1. NbCu₃ intermetallic (Pm3̄m): AM05+SOC density of states within about 0.2 eV of the Fermi energy 1.732 states/eV per atom
2. KBe2BO3F2 (R32): HSE06 calculated electronic band gap 7.87 eV [lab value: optical gap = 9.7 eV (7 K, lowest)]
3. Zr3Pt (Pm-3n): SevenNet-0 (machine-learned potential) formation energy from the elements -0.49 eV/atom
4. SrMgS2O8 (P-3m1): PBEsol calculated minimum direct band gap 5.755 eV